Calculated properties

monoclinic ZrGeSi2O8 in No. 10 (-1% equibiaxial strain in (100)) was studied in GGA-PBE, where its hole mass (harmonic mean over directions) equals 1.621 m_e, its energy relative to the unstrained cell equals 2.439 meV/atom and its mean in-plane stress, positive in tension equals -3.972 GPa.
Within optB88-vdW, hexagonal intermetallic Ru5Ir in No. 187 is found to have a density of states within about 0.2 eV of the Fermi level of 0.819 states/eV per atom.
rhombohedral ruthenium iridium nickel silicide Ru2IrNiSi8 in No. 160 was studied in r²SCAN, where its density of states within about 0.4 eV of the Fermi level equals 0.348 states/eV per atom.
Within SCAN, FeCoNi in P3m1 (remark: doubtful: it includes the strain energy of another functional's geometry) is found to have an energy of formation of 0.00 eV per atom.
monoclinic ordered GaSe0.25S0.75 in No. 6 was studied in GGA-PBEsol (remark: doubtful), where its lattice constant a equals 5.395 Å.
rhombohedral intermetallic MgAg in No. 166 was studied in r²SCAN+rVV10, where its density of states within about 0.2 eV of the Fermi level equals 0.292 states/eV per atom and its mean Fermi velocity equals 11.94 10⁵ m/s.
Within rev-vdW-DF2, orthorhombic ordered W0.25Mo0.75S2 in No. 25 (+1.5% equibiaxial strain in (010)) is found to have a mean electron mass of 0.65 electron masses.
In the lab, HfO2 (P21/c) shows a volume of 11.53 Å³/atom (diffraction). Within revPBE, rutile HfO2 in P42/mnm is found to have a volume of 13.1 Å³ per atom.
When Te (P3121) is measured, the bulk modulus is 23 GPa (298 K, isothermal). trigonal tellurium was studied in GGA-PBE, where its bulk modulus equals 22 GPa.
trigonal ZrSSe in No. 156 was studied in GGA-PBEsol (remark: doubtful: it includes the strain energy of another functional's geometry), where its energy of formation equals -1.52 eV per atom.
NbSiC2 in Pm was studied in PET-OMAD-S (machine-learned potential), where its volume equals 11.9 Å³ per atom.
rhombohedral sodium lithium niobium oxide NaLiNb2O6 in No. 146 (-0.8% strain applied along the [0001] axis) was studied in HSE06@PBE, where its calculated smallest direct gap equals 5.246 eV.
orthorhombic lanthanum scandate was studied in GGA-PBE, where its hole mass (harmonic mean over directions) equals 1.049 m_e.
tetragonal magnesium lanthanum lutetium oxide MgLaLuO4 in No. 107 was studied in SevenNet-0 (machine-learned potential), where its energy of formation equals -3.13 eV per atom.
tetragonal strontium titanium ruthenium oxide Sr2TiRuO6 in No. 87 (+1% equibiaxial strain in (001)) was studied in revPBE, where its net moment equals 0.19 μB per atom.
In the lab, PbTiO3 (P4mm) shows a volume of 12.67 Å³/atom (158 K, diffraction). tetragonal PbTiO3 in P4mm was studied in GGA-PBE, where its volume equals 14.1 Å³ per atom.